First-principles data

r2SCAN+DMFT at 600 K with a fixed double counting run on TiCrSn4 in P6222, no. 180, double counting: fixed, bands: r2scan, kelvin: 600 finished: proportion of states on the magnetic ions at the poorer edge of the DMFT band gap, defined as 0 if the gap is absent or set by a broad band = 0.00 %
r2SCAN run on Co5Al4 in I4/mmm, no. 139 (remark: the magnetic order is undecided) finished: maximum local magnetic moment = 1.74 μB, saturation magnetic polarisation Js = 0.33 T, absolute spin polarisation at the Fermi level = 44 %, lowest energy among non-FM spin configurations, referenced to FM = 3 meV per magnetic atom
r2SCAN run on FeNi3Ge4 in R3, no. 146 finished: maximum local magnetic moment = 1.88 μB, saturation magnetic polarisation Js = 0.00 T, absolute spin polarisation at the Fermi level = 0.00 %, lowest energy among non-FM spin configurations, referenced to FM = -7 meV per magnetic atom
r2SCAN run on kagome FeSn in P6/mmm, no. 191 finished: calculated band-gap energy = 0.00 eV; vs expt.: band gap = 0 eV (metallic, no gap)
r2SCAN+rVV10 run on NaInSb(0001) surface in P-3m1, no. 164 finished: surface formation energy = 0.28 J m-2
r2SCAN+rVV10 run on HfZrSnO5 in P21/c finished: formation energy per atom = -3.21 eV atom⁻¹
r2SCAN run on ZnIn2GeN4 in Pna21, no. 33 finished: volume = 13.3 Å^3/atom
r2SCAN+U run on Mo3O5 in C2/c finished: maximum local magnetic moment = 1.62 μB, saturation magnetic polarisation Js = 0.00 T, absolute spin polarisation at the Fermi level = 0.00 %, lowest energy among non-FM spin configurations, referenced to FM = -251 meV per magnetic atom